DFT results

DFT-r2SCAN run on trigonal CuMgO2 (P3m1, trigonal) finished: net moment = 0.25 μB/atom
DFT-r2SCAN run on orthorhombic VHf2N3 (Immm, orthorhombic), ferromagnetically ordered finished: net moment = 0.35 μB/atom
RPBE run on rhombohedral Mn4PdPt (R-3m, rhombohedral) (remark: not the ground state) finished: net moment = 2.85 μB/atom
DFT-HSE06 run on orthorhombic CoFeF4 (Cmmm, orthorhombic) finished: net moment = 0.17 μB/atom
DFT-PBE run on rhombohedral VFe6Si4 (R-3m, rhombohedral) finished: net moment = 0.00 μB/atom
PBEsol+U run on NiBi2PbO6 (R3) finished: net moment = 0.20 μB/atom
DFT-r2SCAN run on MnHgSe2 (R3m) (remark: not the ground state) finished: net moment = 1.25 μB/atom
revTPSS run on AlCoNi (P3m1), on the lattice of FeCoNi finished: net moment = 0.47 μB/atom
DFT (LDA) run on hexagonal SnMn3 (P6_3/mmc, hexagonal) finished: net moment = 1.22 μB/atom
DFT-r2SCAN run on L10 PtNi finished: net moment = 0.63 μB/atom; vs experiment: Ni0.5Pt0.5 (alloy, Fm-3m): saturation moment per atom 0.22 μB (average moment per atom)
r2SCAN0 run on VF2 (P42/mnm), +1% biaxial strain in the (001) plane finished: net moment = 1.00 μB/atom
DFT-r2SCAN run on monoclinic V6Na2O15 (Cm, monoclinic) finished: net moment = 0.09 μB/atom
DFT-r2SCAN run on monoclinic Fe2BSb (P2_1, monoclinic) finished: net moment = 1.03 μB/atom
DFT-PBE run on half-Heusler NiTbSb finished: net moment = 2.00 μB/atom
DFT-PBEsol run on tetragonal CrCuKN2 (P-4m2, tetragonal), constrained to the KCuWN2 lattice finished: net moment = 0.40 μB/atom
DFT-HSE06 run on monoclinic HfVS4 (C2/m, monoclinic) finished: net moment = 0.17 μB/atom